1. delta-HAlO$_{2}$ (space group No. 31): MACE-MPA-0 (machine-learned potential) volume 7 Å³ per atom [expt.: volume 7.05 Å³/atom (diffraction)]
2. gray tin (tin), under uniaxial strain of +2% in the [111] direction: r²SCAN volume 36 Å³ per atom [expt.: unstrained Sn (Fd-3m): volume 34.19 Å³/atom (diffraction)]
3. Zr2Ni (space group I4/mcm), +2.4% uniaxial strain along [100]: LDA volume 17 Å³ per atom [expt.: unstrained Zr2Ni (I4/mcm): volume 18.47 Å³/atom (diffraction)]
4. potassium sodium copper oxide KNa$_{2}$CuO$_{2}$ (space group No. 107), 12 GPa: PBEsol volume 14 Å³ per atom
5. hafnium zirconium titanium nitride Hf$_{2}$ZrTiN$_{4}$ (space group No. 139): PBEsol volume 11 Å³ per atom
6. galena (PbS) (space group Fm-3m), +1.5% biaxial strain in the (111) plane: WC volume 27 Å³ per atom [expt.: unstrained PbS (Fm-3m): volume 25.98 Å³/atom (200 K, diffraction)]
7. gamma-TiAl (space group P4/mmm), +2% uniaxial strain along [110]: PBEsol volume 16 Å³ per atom
8. wurtzite ZnTe (space group P63mc), -1.2% biaxial strain in the (0001) plane: PBEsol volume 27 Å³ per atom [expt.: unstrained ZnTe (P63mc): volume 27.59 Å³/atom (diffraction)]
9. lithium metaarsenate (LiAsO$_{3}$) (space group No. 167): SevenNet-l3i5+D3(BJ) (machine-learned potential) volume 11 Å³ per atom [expt.: LiAsO3 (R-3): volume 9.48 Å³/atom (diffraction)]
10. BeZnSeTe (space group P3m1): PET-MAD-S 1.6 (machine-learned potential) volume 23 Å³ per atom
11. AlB$_{2}$N$_{2}$P (space group No. 156), (0001) in-plane biaxial strain of -1.5%: PBEsol volume 9 Å³ per atom
12. Ti2CGe MAX phase (space group P63/mmc): LDA volume 13 Å³ per atom
13. spinel magnesium gallate: PET-MAD-S 1.6 (machine-learned potential) volume 10 Å³ per atom
14. ordered Na$_{0.5}$Li$_{0.5}$Cl (space group No. 123): r²SCAN volume 20 Å³ per atom
15. ZnCd$_{2}$SeTe$_{2}$ (space group No. 119): PBEsol volume 30 Å³ per atom
16. NaAg$_{2}$ intermetallic (space group No. 227), (001) in-plane biaxial strain of +0.5%: PBEsol volume 20 Å³ per atom [expt.: unstrained NaAg2 (Fd-3m): volume 20.72 Å³/atom (diffraction)]